{"compound": "Hg1 Se3 Sn2", "space_group": "I4/mmm", "method": "DFT (r2SCAN)", "mass per unit volume [g/cm^3]": 7.188, "nearest-neighbor distance averaged over all atoms [Å]": 2.933, "lattice parameter a [Å]": 4.145, "lattice parameter c [Å]": 18.15, "Hg-site bond length averaged over the 6 nearest neighbours [Å]": 2.996}
{"compound": "Au1 In5 La1", "space_group": "P4/mmm", "method": "DFT (r2SCAN)", "elastic tensor component C33 [GPa]": 101.3, "elastic tensor component C44 [GPa]": 19.78, "νH": 0.318, "polycrystalline P-wave velocity [km/s]": 3.353, "transverse acoustic velocity vT in polycrystalline form [km/s]": 1.734, "Debye characteristic temperature from elastic data [K]": 196.0}
{"compound": "Mo1 S2", "space_group": "P42/mnm", "experiment": "Mo1 S2 (R3m): volume = 17.68 Å³/atom (diffraction)", "method": "DFT-PBEsol", "volume [Å³ per atom]": 17.9}
{"compound": "Se8 Ta1 Zr3", "space_group": "P-3m1", "method": "hybrid DFT (HSE06)", "calculated band-gap energy [eV]": 0.00}
{"compound": "Al2 Hf1 Ni2 Pd2 Ti1", "space_group": "Pmn21", "system": "biaxially strained by +2% in the (001) plane, cell otherwise fixed", "method": "PET-MAD-S 1.6 (machine-learned potential)", "elastic strain energy [meV per atom]": 10.33, "average in-plane normal stress (+ tensile, − compressive) [GPa]": 5.672}
{"compound": "In1 Sb1 Te1 Zn1", "space_group": "R3m", "method": "DFT (r2SCAN)", "mass per unit volume [g/cm^3]": 5.551, "nearest-neighbor distance averaged over all atoms [Å]": 2.690, "lattice parameter a [Å]": 4.504, "lattice parameter c [Å]": 21.94, "Sb-site bond length averaged over the 4 nearest neighbours [Å]": 2.740}
{"compound": "Al2 Cd1 O4", "space_group": "R3m", "method": "DFT (LDA)", "mean electronic dielectric constant ε∞": 3.744, "directionally averaged long-wavelength refractive index": 1.935, "extraordinary minus ordinary refractive index": 0.037}
{"compound": "Ge1 Ir3 Mn2", "space_group": "P63/mmc", "method": "DFT-PBEsol", "remark": "not the ground state", "magnetic moment [μB per atom]": 1.40}
{"compound": "Ag1 Co3 Ti8", "space_group": "P4/mmm", "method": "DFT (LDA)", "magnetic moment [μB per atom]": 0.00}
{"compound": "Al1 Ga1 V6", "space_group": "P-4m2", "method": "DFT-PBEsol", "electronic density of states near the Fermi level (within about 0.4 eV) [states/eV per atom]": 1.431, "largest on-site spin moment [μ_B]": 0.000}
{"compound": "Bi1 Se6 Sr2 Ti1", "space_group": "R-3", "method": "AM05", "remark": "doubtful: it includes the strain energy of another functional's geometry", "formation energy [eV/atom]": -1.16}
{"compound": "Ge2 S1 Se1", "space_group": "Pmn21", "system": "(010) plane strained biaxially by -0.8%", "method": "rev-vdW-DF2", "volume [Å³ per atom]": 21.9}
{"compound": "Al2 Cd2 Te5", "space_group": "P-3m1", "method": "MACE-MPA-0+D3(BJ) (machine-learned potential)", "VRH shear modulus G [GPa]": 9.16, "Hill Young's modulus EH [GPa]": 24.98, "elastic tensor component C11 [GPa]": 52.69, "elastic tensor component C12 [GPa]": 31.01, "elastic tensor component C13 [GPa]": 16.03, "elastic tensor component C33 [GPa]": 48.02}
{"compound": "Sr2CoPd3Ga4", "space_group": "P-4m2", "method": "PBEsol+SOC", "electronic density of states near the Fermi level (within about 0.2 eV) [states/eV per atom]": 0.562, "largest on-site spin moment [μ_B]": 0.111, "maximum on-site orbital magnetic moment (absolute value) [μ_B]": 0.005}
{"compound": "MgCdCo2Ni2In2", "space_group": "P-4m2", "system": "at 6 GPa", "method": "DFT-PBEsol", "volume [Å³ per atom]": 13.7}
{"compound": "C6H12N2O4", "space_group": "P-1", "method": "DFT (LDA)", "calculated min. direct gap [eV]": 3.197}